First-principles data

Task: estimate the HSE06@PBE result for hexagonal PbSiC2 (P6_3mc).
Answer: calculated minimum vertical band gap 1.365 eV

Task: estimate the PBEsol+D3 result for a 2D sheet of β-indium monoselenide (1 ML).
Answer: EA 4.19 eV
Measurements on InSe (layered, R3m) find an electron affinity of 4.45 eV (few layers).